Computed values

Sn (tin) (Cmcm), +3% biaxial strain in the (001) plane by DFT-r2SCAN -> lattice constant a 4.780 Å, b-axis lattice constant 13.29 Å, cell length c 15.01 Å, D<sub>calc</sub> 4.961 g cm⁻³, average nearest-neighbor distance 2.872 Å, shortest Sn–X distance (X in the first shell) 2.846 Å; vs observed: unstrained Sn (white tin, I41/amd): density 7.3 g/cm³ (293 K)
MnFe6Al5 (Cmmm), -2% biaxial strain in the (001) plane by DFT-PBEsol -> lattice constant a 3.920 Å, b-axis lattice constant 11.76 Å, cell length c 5.767 Å, D<sub>calc</sub> 6.560 g cm⁻³, average nearest-neighbor distance 2.413 Å, shortest Mn–X distance (X in the first shell) 2.405 Å
niobium ruthenium oxide (NbRu<sub>3</sub>O<sub>8</sub>) (C2/m) by DFT-r2SCAN -> lattice constant a 9.211 Å, b-axis lattice constant 6.120 Å, cell length c 4.618 Å, D<sub>calc</sub> 6.687 g cm⁻³, average nearest-neighbor distance 1.967 Å, β (conventional cell) 90.94 degrees
BaZnPb2 (I4/mmm), +1.5% uniaxial strain along [110] by DFT-r2SCAN -> lattice constant a 5.228 Å, cell length c 17.70 Å, D<sub>calc</sub> 8.473 g cm⁻³, average nearest-neighbor distance 3.307 Å, shortest Ba–X distance (X in the first shell) 3.280 Å, longest Ba–neighbour distance in the first coordination sphere 3.801 Å
barium strontium indium oxide (BaSrIn<sub>4</sub>O<sub>8</sub>) (Pm) by DFT-r2SCAN -> lattice constant a 6.351 Å, b-axis lattice constant 4.327 Å, cell length c 7.964 Å, D<sub>calc</sub> 6.283 g cm⁻³, average nearest-neighbor distance 2.227 Å, β (conventional cell) 101.3 degrees
Cd4ZnSTeSe3 (C2), +0.8% axial strain in the [010] direction by DFT-r2SCAN -> lattice constant a 6.042 Å, b-axis lattice constant 30.73 Å, cell length c 6.050 Å, D<sub>calc</sub> 5.392 g cm⁻³, average nearest-neighbor distance 2.591 Å, shortest Cd–X distance (X in the first shell) 2.559 Å
TiMo3W2PtAl (Pm) by DFT-r2SCAN -> lattice constant a 4.972 Å, b-axis lattice constant 4.984 Å, cell length c 4.990 Å, D<sub>calc</sub> 12.43 g cm⁻³, average nearest-neighbor distance 2.541 Å, β (conventional cell) 90.10 degrees
CdSr2RhO5 (Immm), -2.25% biaxial strain in the (001) plane by DFT-r2SCAN -> lattice constant a 3.628 Å, b-axis lattice constant 5.790 Å, cell length c 11.77 Å, D<sub>calc</sub> 6.320 g cm⁻³, average nearest-neighbor distance 2.148 Å, shortest Cd–X distance (X in the first shell) 2.719 Å
AlIn<sub>4</sub>AsSb<sub>4</sub> (R3m), -1% biaxial strain in the (0001) plane by DFT-r2SCAN -> lattice constant a 4.480 Å, cell length c 55.58 Å, D<sub>calc</sub> 5.405 g cm⁻³, average nearest-neighbor distance 2.706 Å, shortest As–X distance (X in the first shell) 2.459 Å, longest As–neighbour distance in the first coordination sphere 2.711 Å
Pd2Cu2Ag3 (Cm), +2% biaxial strain in the (010) plane by DFT-r2SCAN -> lattice constant a 9.072 Å, b-axis lattice constant 3.701 Å, cell length c 6.350 Å, D<sub>calc</sub> 10.44 g cm⁻³, average nearest-neighbor distance 2.697 Å, shortest Cu–X distance (X in the first shell) 2.652 Å
intermetallic FeZn (P4/mmm) by DFT-PBEsol -> lattice constant a 2.531 Å, cell length c 3.778 Å, D<sub>calc</sub> 8.321 g cm⁻³, average nearest-neighbor distance 2.531 Å
C<sub>2</sub>N<sub>2</sub>Se<sub>3</sub> (Pnma), at 2 GPa by r2SCAN+D3(BJ) -> lattice constant a 9.624 Å, b-axis lattice constant 12.95 Å, cell length c 4.244 Å, D<sub>calc</sub> 3.629 g cm⁻³, average nearest-neighbor distance 1.521 Å, shortest Se–X distance (X in the first shell) 1.828 Å; vs observed: C2N2Se3 (Pnma): a = 10.14, b = 13.451, c = 4.514 Å (diffraction structure refinement, on the paper's own axes)
lithium silver chromium oxide (LiAgCrO<sub>4</sub>) (I-4), +3.6% uniaxial strain along [001] by DFT-HSE06 -> lattice constant a 5.003 Å, cell length c 8.410 Å, D<sub>calc</sub> 3.642 g cm⁻³, average nearest-neighbor distance 1.787 Å, shortest O–X distance (X in the first shell) 1.636 Å, longest O–neighbour distance in the first coordination sphere 1.636 Å
C<sub>3</sub>H<sub>4</sub>I<sub>2</sub>O<sub>2</sub> (P2<sub>1</sub>/c), at 1 GPa by HSE06+D3 -> lattice constant a 12.58 Å, b-axis lattice constant 6.413 Å, cell length c 8.568 Å, D<sub>calc</sub> 3.201 g cm⁻³, average nearest-neighbor distance 1.290 Å, shortest I–X distance (X in the first shell) 2.126 Å
barium scandium oxide (Ba<sub>2</sub>Sc<sub>2</sub>O<sub>5</sub>) (C2/m) by DFT-r2SCAN -> lattice constant a 11.77 Å, b-axis lattice constant 4.232 Å, D<sub>calc</sub> 4.944 g cm⁻³, average nearest-neighbor distance 2.135 Å, β (conventional cell) 107.7 degrees
GeAs<sub>2</sub>Te<sub>4</sub> (R-3m), -1% uniaxial strain along [11-20] by rev-vdW-DF2 -> lattice constant a 4.120 Å, cell length c 39.80 Å, D<sub>calc</sub> 6.276 g cm⁻³, average nearest-neighbor distance 2.895 Å, shortest As–X distance (X in the first shell) 2.849 Å, longest As–neighbour distance in the first coordination sphere 3.015 Å; vs observed: unstrained GeAs2Te4 (trigonal, R-3m): a = 4.083, c = 40.38 Å, density 6.26 g/cm³ (X-ray density)
Ni<sub>4</sub>Ti<sub>2</sub>ZrHfSi<sub>4</sub> (Cm), +1.6% uniaxial strain along [100] by DFT-r2SCAN -> lattice constant a 7.159 Å, b-axis lattice constant 7.055 Å, cell length c 7.124 Å, D<sub>calc</sub> 6.790 g cm⁻³, average nearest-neighbor distance 2.419 Å, shortest Zr–X distance (X in the first shell) 2.628 Å
Ti2W5 (Fmmm) by DFT-r2SCAN -> lattice constant a 3.170 Å, b-axis lattice constant 4.510 Å, cell length c 31.37 Å, D<sub>calc</sub> 15.03 g cm⁻³, average nearest-neighbor distance 2.735 Å, shortest Ti–X distance (X in the first shell) 2.743 Å
AgCu4NiSn2 (Pm), -1% biaxial strain in the (010) plane by DFT-r2SCAN -> lattice constant a 5.432 Å, b-axis lattice constant 4.380 Å, cell length c 5.476 Å, D<sub>calc</sub> 9.445 g cm⁻³, average nearest-neighbor distance 2.595 Å, shortest Ag–X distance (X in the first shell) 2.611 Å
Zr3Pt2NiGe3 (P3m1), -1% biaxial strain in the (11-20) plane by DFT-HSE06 -> lattice constant a 4.261 Å, cell length c 10.38 Å, D<sub>calc</sub> 9.481 g cm⁻³, average nearest-neighbor distance 2.562 Å, shortest Pt–X distance (X in the first shell) 2.611 Å, longest Pt–neighbour distance in the first coordination sphere 2.660 Å
Mn4NiC2As (P-6m2), -0.8% biaxial strain in the (11-20) plane by DFT-PBEsol -> lattice constant a 2.876 Å, cell length c 11.45 Å, D<sub>calc</sub> 7.584 g cm⁻³, average nearest-neighbor distance 2.075 Å, shortest C–X distance (X in the first shell) 1.927 Å, longest C–neighbour distance in the first coordination sphere 1.977 Å
Po<sub>3</sub>AsP (P2/c), +0.75% biaxial strain in the (100) plane by r2SCAN+D3(BJ) -> lattice constant a 10.09 Å, b-axis lattice constant 8.268 Å, cell length c 7.138 Å, D<sub>calc</sub> 8.176 g cm⁻³, average nearest-neighbor distance 2.789 Å, shortest P–X distance (X in the first shell) 2.704 Å
intermetallic Y<sub>3</sub>Zn<sub>4</sub>Al<sub>2</sub> (C2/m) by DFT-r2SCAN -> lattice constant a 10.53 Å, b-axis lattice constant 4.436 Å, cell length c 8.478 Å, D<sub>calc</sub> 5.265 g cm⁻³, average nearest-neighbor distance 2.721 Å, β (conventional cell) 112.0 degrees
silver uranium oxide (Ag<sub>2</sub>UO<sub>4</sub>) (Cmmm) by DFT-r2SCAN (remark: doubtful) -> lattice constant a 6.087 Å, b-axis lattice constant 10.98 Å
Mg<sub>2</sub>BaSi<sub>2</sub>O<sub>7</sub> (C2/c), +3% biaxial strain in the (001) plane by DFT-r2SCAN -> lattice constant a 7.461 Å, b-axis lattice constant 13.07 Å, cell length c 13.45 Å, D<sub>calc</sub> 3.587 g cm⁻³, average nearest-neighbor distance 1.769 Å, shortest Mg–X distance (X in the first shell) 1.960 Å; vs observed: Mg2BaSi2O7 (C2/c): a = 7.246, b = 12.714, c = 13.748 Å (on the paper's own axes)
intermetallic WNi<sub>5</sub>Al<sub>4</sub> (P4/mmm), -3% biaxial strain in the (001) plane by DFT-r2SCAN -> lattice constant a 2.713 Å, cell length c 16.02 Å, D<sub>calc</sub> 8.242 g cm⁻³, average nearest-neighbor distance 2.483 Å, shortest W–X distance (X in the first shell) 2.633 Å, longest W–neighbour distance in the first coordination sphere 2.713 Å
VPt2SSe5 (P3m1), spins ferromagnetic by rVV10 -> lattice constant a 3.709 Å, cell length c 16.08 Å, D<sub>calc</sub> 7.526 g cm⁻³, average nearest-neighbor distance 2.536 Å
rhombohedral lanthanum aluminate (R-3c) by DFT-HSE06 -> lattice constant a 5.358 Å, cell length c 13.06 Å, D<sub>calc</sub> 6.560 g cm⁻³, average nearest-neighbor distance 2.019 Å, shortest La–X distance (X in the first shell) 2.490 Å, longest La–neighbour distance in the first coordination sphere 2.868 Å; vs observed: a = 3.78 Å (perovskite), density 6.51 g/cm³ (rhombohedral perovskite)
SiTe (Cmc21), -0.75% uniaxial strain along [001] by r2SCAN+rVV10 -> lattice constant a 3.842 Å, cell length c 4.035 Å, D<sub>calc</sub> 4.524 g cm⁻³, average nearest-neighbor distance 2.449 Å, shortest Te–X distance (X in the first shell) 2.538 Å, longest Te–neighbour distance in the first coordination sphere 2.538 Å
HfNb2WC3 (R3m), at 1.5 GPa by DFT-r2SCAN -> lattice constant a 3.142 Å, cell length c 30.45 Å, D<sub>calc</sub> 11.18 g cm⁻³, average nearest-neighbor distance 2.186 Å, shortest C–X distance (X in the first shell) 2.107 Å, longest C–neighbour distance in the first coordination sphere 2.292 Å
C<sub>14</sub>H<sub>4</sub>S<sub>12</sub> (P-1) by r2SCAN+D3(BJ) -> lattice constant a 6.159 Å, b-axis lattice constant 6.386 Å, cell length c 12.19 Å, D<sub>calc</sub> 2.034 g cm⁻³, average nearest-neighbor distance 1.437 Å, shortest C–X distance (X in the first shell) 1.083 Å
intermetallic MoNi<sub>7</sub> (P-6m2) by DFT-r2SCAN -> lattice constant a 5.001 Å, cell length c 4.065 Å, D<sub>calc</sub> 9.558 g cm⁻³, average nearest-neighbor distance 2.478 Å